{"formula": "orthorhombic RbCuTeS3", "sg": "Pbca", "xc": "r2SCAN+rVV10", "formation energy [eV/atom]": -0.54}
{"formula": "orthorhombic MgAl3GeN5", "sg": "C2221", "xc": "DFT (r2SCAN)", "calculated band gap [eV]": 3.98}
{"formula": "rhombohedral LaAlF6", "sg": "R-3m", "xc": "r2SCAN0", "volume [Å³/atom]": 11.3}
{"formula": "alpha-GaGeTe", "xc": "hybrid DFT (HSE06)", "calculated band gap [eV]": 0.90}
{"formula": "orthorhombic TaB", "sg": "Pnma", "case": "spin-orbit: if heavy", "xc": "the Boltzmann equation for a metal (on r2SCAN's electron-phonon coupling, with PBEsol's spin-orbit correction)", "phonon-limited resistivity at 300 K [μΩ cm]": 13.31, "phonon-limited resistivity at 300 K along the best direction in r2SCAN, with any correction for spin-orbit coupling [μΩ cm]": 11.32, "ratio of the highest to the lowest resistivity by direction in r2SCAN, with any correction for spin-orbit coupling": 1.44, "mean free path of electrons at 300 K in r2SCAN, with any correction for spin-orbit coupling [nm]": 17.6, "Drude lifetime of the electrons at 300 K in r2SCAN, with any correction for spin-orbit coupling [fs]": 24.3, "resistivity at 300 K of a square wire 8 nm wide in r2SCAN, with any correction for spin-orbit coupling [μΩ cm]": 31.0, "experimental value": "TaB (rhombic, Cmcm): resistivity 100 μΩ cm"}
{"formula": "orthorhombic CdZn2O3", "sg": "Imm2", "case": "permittivity: HSE06", "xc": "an optimally tuned hybrid with spin-orbit coupling and HSE06's permittivity", "calculated band gap [eV]": 2.26}
{"formula": "cubic TaIrSn", "sg": "F-43m", "case": "temperature: 300, grain: 50", "xc": "Boltzmann equation in PET-MAD, on a structure that the potential relaxed and DFT didn't", "share of the lattice thermal conductivity that is tunnelling between modes at 300 K by the Boltzmann equation in a learned potential [%]": 0.38, "share of the heat-carrying phonons' scattering that is by four-phonon collisions at 300 K by the Boltzmann equation in a learned potential [%]": 4.0, "free path beyond which half of the heat is carried at 300 K by the Boltzmann equation in a learned potential [nm]": 63.9, "lattice thermal conductivity along a at 300 K by the Boltzmann equation in a learned potential [W/(m K)]": 15.20, "lattice thermal conductivity along b at 300 K by the Boltzmann equation in a learned potential [W/(m K)]": 15.20, "lattice thermal conductivity along c at 300 K by the Boltzmann equation in a learned potential [W/(m K)]": 15.20}
{"formula": "wurtzite BN", "xc": "HSEsol", "volume [Å³/atom]": 5.8, "experimental value": "BN (F-43m): volume 5.91 Å³/atom (diffraction)"}
{"formula": "hexagonal ScNb3O6", "sg": "P-62m", "xc": "r2SCANh", "calculated band gap [eV]": 1.50}
{"formula": "triclinic ordered Ga2Te1.75Se1.25", "sg": "P1", "case": "(01-1) slab", "xc": "r2SCAN+rVV10", "surface energy [J/m2]": 0.45}
{"formula": "monoclinic Cr2TiV2O10", "sg": "P21/c", "xc": "r2SCAN+U", "volume [Å³/atom]": 11.2}
{"formula": "trigonal Y2O2S", "xc": "DFT (r2SCAN)", "density [g/cm³]": 4.89, "energy above competing phases [meV/atom]": -105, "cohesive energy [eV/atom]": 6.89, "experimental value": "density 4.86 g/cm³"}
{"formula": "TiZn4", "sg": "I4/m", "case": "no spin", "xc": "DFT (r2SCAN)", "density [g/cm³]": 7.01, "cohesive energy [eV/atom]": 2.15, "states at Fermi level [per eV per atom]": 0.712}
{"formula": "VMo2", "sg": "P-3m1", "xc": "DFT (r2SCAN)", "magnetic moment [μB/atom]": 0.00}
{"formula": "cubic HgSiF6", "sg": "Fm-3m", "xc": "DFT (r2SCAN)", "density [g/cm³]": 4.52, "energy above competing phases [meV/atom]": 50, "cohesive energy [eV/atom]": 3.96}
{"formula": "monoclinic InSiSe3", "sg": "C2/m", "xc": "hybrid DFT (HSE06)", "calculated least direct gap [eV]": 2.11}